formula  symmetry  case  theory  remark  result  lab value
Mn4Co3Ni  I4/mmm  (100) surface, 6.0 Å film  DFT-PBEsol  -  workfunction 4.78 eV  -
orthorhombic CuGeO3  -  Fe_{Ge} center, sublattice concentration 1/6  r²SCAN+rVV10  not the ground state  net spin magnetisation per cell 10 μ_B; highest spin moment of any atom 3.805 μ_B  -
CoMnS3  P2_1/m  (100)-oriented surface, slab thickness = 17.0 Å  DFT-PBEsol  -  workfunction 5.48 eV  -
TaNbRu5Co  P4/mmm  Fe_{Co} center, sublattice concentration 1/4  DFT-HSE06  doubtful  net spin magnetisation per cell 8.265 μ_B  -
W2Mo2GeSi7  P4mm  neutral V_{Ge} center, 48 atoms per supercell  DFT-r2SCAN  -  mean outward displacement of first-shell atoms from the defect site -0.049 Å; largest host-atom relaxation distance 0.154 Å  -
SrMgPt2Si2  P-3m1  (10-10) surface, 11.0 Å film  DFT-HSE06  -  workfunction 4.46 eV  -
ordered In0.75Ga0.25P  Pmm2  neutral P_{i} center, 32 atoms per supercell  TASK  doubtful: a missing or small moment may come from starting with too little spin, or none  calculated widest DOS gap near the Fermi level E_F 1.036 eV; calculated ε(lowest unoccupied) − ε(highest occupied) 0.000 eV  In0.75Ga0.25P (P63mc): band gap 1.6 eV (nanostructure, 10 K, photoluminescence assigned to band-to-band emission)
PdAl4Si  I41/amd  (110) surface, 4.2 Å film  DFT-HSE06  -  workfunction 4.51 eV  -
Zr2S3  C2/m  -  GFN1-xTB (tight binding)  -  DOS within ~0.4 eV of E_F 2.410 states/eV per atom  -
Ta2Pt9Al  P4/mmm  Ti_{Ta} center, sublattice concentration 1/4  DFT-HSE06  -  substitution energy -1.35 eV  -
NdIrP  I41md  (110) surface, 4.3 Å film  DFT-PBEsol  -  DOS within ~0.2 eV of E_F 1.585 states/eV per atom; spin polarization around the Fermi energy 86.11 %; highest spin moment of any atom 3.212 μ_B  -
Ta2Ru3Al  P4/mmm  (101)-oriented surface, slab thickness = 11.8 Å  MACE-MPA-0 (machine-learned potential)  -  specific surface energy 2.70 J/m2  -
YbBr2  Pnnm  (001)-oriented surface, slab thickness = 10.6 Å  SCAN+rVV10  -  specific surface energy 0.55 J/m2  -
BaLaTe2  P4/mmm  Se_{Te} center (next to 4 Ba and 2 La), sublattice concentration 1/16  MS-PBEl  doubtful: it includes the strain energy of another functional's geometry  substitution energy -0.57 eV  -
β-BeO  -  Br_{O} center, sublattice concentration 1/32  SCAN  -  calculated widest DOS gap near the Fermi level E_F 7.326 eV; calculated ε(lowest unoccupied) − ε(highest occupied) 0.000 eV  undoped BeO (wurtzite, P63mc): band gap 10.6 eV
B3 BeSe  -  Si_{Se} center, sublattice concentration 1/27  r²SCAN+rVV10  -  calculated widest DOS gap near the Fermi level E_F 1.591 eV; calculated ε(lowest unoccupied) − ε(highest occupied) 0.000 eV  undoped BeSe (F-43m): band gap 4.2 eV
MgCd3Zn2S6  P31m  -  MACE-MPA-0+D3(BJ) (machine-learned potential)  -  lowest zone-centre optic mode frequency (negative when imaginary) 51.51 cm^-1  -
Mg2Pd5Ag3Au2  Cm  -  vdW-DF-C09  doubtful: it includes the strain energy of another functional's geometry  E_mix (ref. Mg2Pd5Au5 and Mg2Pd5Ag5, both C2/m) -13.37 meV/atom  -
Ag5Sn  Cmmm  -  DFT-PBEsol  -  calculated electronic band gap 0.00 eV  -
NiAgCu2In2  P3m1  Cd substituting for Ag, 1 in 6  DFT-HSE06  -  DOS within ~0.4 eV of E_F 0.258 states/eV per atom  -
Al5P2AsSb2  Imm2  (100) surface, 4.1 Å film  DFT-PBEsol  -  specific surface energy 0.62 J/m2  -
CoNi2Sb  P4/mmm  neutral C_{i} center, 32 atoms per supercell  DFT-HSE06  -  DOS within ~0.4 eV of E_F 0.414 states/eV per atom  -
SnTeS4  -  neutral Te vacancy in a sheet, 36-atom cell, from the pure elements  DFT-r2SCAN  -  defect formation enthalpy ΔH_f 3.03 eV  -
MoAl5  R-3c  Zr substituting for Mo, 1 in 8  DFT-HSE06  -  substitution energy -0.01 eV  -